scandium gallium nitride (Sc₅Ga₃N₈) (C222, #21) was studied in RPA@r²SCAN, where its energy relative to the P2/m order equals 8.985 meV/atom.
Ni₇AuIn₄ intermetallic (P6̄m2, #187) was studied in PBEsol, where its density of states within about 0.4 eV of the Fermi level equals 0.738 states/eV per atom.
CoIn2 (Fddd) (at 2.5 GPa) was studied in HSE06, where its volume equals 17.5 Å³/atom. Experimentally, CoIn2 (Fddd) at ambient pressure has a volume of 18.46 Å³/atom (diffraction).
Within optB88-vdW, palladium platinum copper oxide (PdPtCu₂O₄) (P2/m, #10) (-2% uniaxial deformation along [001]) is found to have a calculated band gap of 0.00 eV.
MnFe₂Co₃ intermetallic (C2/m, #12) was studied in PBEsol (remark: without LO-TO splitting), where its highest zone-center phonon equals 313 cm-1.
Within TASK, FrK₂AgAu₂Sb₂ (C2/m, #12) is found to have an electron effective mass of 0.28 m_e.
Ba₂Ag₃Se₂Te₂ (I4/mmm, #139) was studied in PET-MAD-S 1.6 (machine-learned potential), where its formation energy equals -0.90 eV/atom.
Within HSE06, Hf₆CN₂ (P3̄1m, #162) (-0.5% (101̄0) biaxial strain) is found to have a volume of 15.8 Å³/atom.